Q: What does GFN1-xTB (tight binding) give for Al2PAs (space group Pmn2_1, #31) (uniaxial strain ∥ [010]: +1.2%)?
A: The volume per atom is 21.6 Å³/atom.

Q: What does rVV10 give for MnF6 (space group R-3)?
A: The volume per atom is 12.0 Å³/atom.

Q: What does r2SCAN+D3(BJ) give for Hf2PtS6 (space group R-3, #148)?
A: The volume per atom is 21.3 Å³/atom.

Q: What does r2SCAN give for Ni2Co3In3 (space group P-62m, #189)?
A: The volume per atom is 15.2 Å³/atom.

Q: What does HSE12 give for Mn2CoGe (space group P4/mmm) (+1.5% biaxial strain in the (001) plane) (remark: doubtful: it relaxed to a cell whose proportions differ from the given one's by over 8%)?
A: The volume per atom is 15.5 Å³/atom.

Q: What does rev-vdW-DF2 give for AlBN2 (space group Pmma, #51)?
A: The volume per atom is 11.7 Å³/atom.

Task: estimate the SevenNet-0 (machine-learned potential) result for Mn2TaS4 (space group C2/m, #12).
Answer: volume per atom 15.7 Å³/atom

Q: What does SevenNet-0 (machine-learned potential) give for Ta2Sn (space group P6_3/mmc, #194)?
A: The volume per atom is 19.3 Å³/atom.

Task: estimate the HSE06+D3 result for Bi2Se3 (space group C2/m, #12) (at 3 gigapascals).
Answer: volume per atom 26.1 Å³/atom
As measured, Bi2Se3 (R-3m) at ambient pressure has a volume of 28.38 Å³/atom (diffraction).

Task: estimate the TM result for MoPt2 (space group Immm, #71) (at 4 gigapascals).
Answer: volume per atom 14.8 Å³/atom
Experiment gives MoPt2 (Immm) at ambient pressure a volume of 15.06 Å³/atom (diffraction).

Q: What does PET-OMAD-S (machine-learned potential) give for AgNiIn2 (space group P3m1) (at 16 GPa)?
A: The volume per atom is 16.1 Å³/atom.

Task: estimate the BEEF-vdW result for Pd3Co2In2 (space group C2/m, #12).
Answer: volume per atom 16.0 Å³/atom

Q: What does PET-OMAD-S+D3(BJ) (machine-learned potential) give for AgHS (space group Aem2, #39) (remark: doubtful: it relaxed to a cell whose proportions differ from the given one's by over 8%)?
A: The volume per atom is 16.1 Å³/atom.

Task: estimate the PBEsol result for ScGaAl2N4 (space group Pm, #6) (Pm configuration, 46% heteroatomic pairs).
Answer: volume per atom 11.6 Å³/atom

Q: What does rev-vdW-DF2 give for WC-type TaN?
A: The volume per atom is 10.7 Å³/atom.
In the lab, TaN (P-6m2) shows a volume of 10.78 Å³/atom (diffraction).

Task: estimate the MACE-MPA-0 (machine-learned potential) result for Hf2FeN (space group R3m).
Answer: volume per atom 14.2 Å³/atom

Task: estimate the LDA result for Fe3Al5 (space group P4/mmm, #123).
Answer: volume per atom 12.0 Å³/atom

Q: What does PBEsol give for Sc6Zn5In (space group Cmmm, #65)?
A: The volume per atom is 18.7 Å³/atom.

Q: What does PBEsol give for In4GaAlN3As3 (space group Cm) (at 15 GPa)?
A: The volume per atom is 15.9 Å³/atom.

Task: estimate the r2SCAN result for Ti3Cu4 (space group I4/mmm, #139) ((001) plane strained biaxially by -1.2%).
Answer: volume per atom 13.6 Å³/atom
As measured, unstrained Ti3Cu4 (I4/mmm) has a volume of 13.86 Å³/atom (diffraction).

Q: What does SCAN+rVV10 give for TiSnPtSe6 (space group P312) (at 4 GPa)?
A: The volume per atom is 21.8 Å³/atom.

Task: estimate the r2SCAN result for corundum-type Mg4Ta2O9 (at 3 gigapascals).
Answer: volume per atom 10.6 Å³/atom
As measured, Mg4Ta2O9 (P-3c1) at ambient pressure has a volume of 10.82 Å³/atom (diffraction).

Q: What does PET-OMat-S+D3(BJ) (machine-learned potential) give for Hf3Zr2SSe9 (space group P3m1, #156)?
A: The volume per atom is 24.0 Å³/atom.

Q: What does SG4 give for LiAgCrO4 (space group I-4, #82) (uniaxial strain ∥ [001]: +3.6%)?
A: The volume per atom is 14.5 Å³/atom.